Simulation summary

GGA-PBEsol gives Al2LuYO6 (space group No. 164) (+2% biaxial strain in the (10-10) plane) a volume of 11.7 Å³ per atom.
GGA-PBEsol predicts that Mg4Zn3O7 (space group C2/m) (C2/m order with 48% unlike pairs) has a volume of 9.5 Å³ per atom.
In experiments on unstrained WO3 (P21/c), the volume is 13.22 Å³/atom (diffraction). PET-MAD-S 1.6 (machine-learned potential) gives monoclinic WO3 (space group No. 14) (+2% uniaxial strain along [010]) a volume of 13.8 Å³ per atom.
LDA gives PdPt3GeSi3 (space group No. 6) a volume of 14.9 Å³ per atom.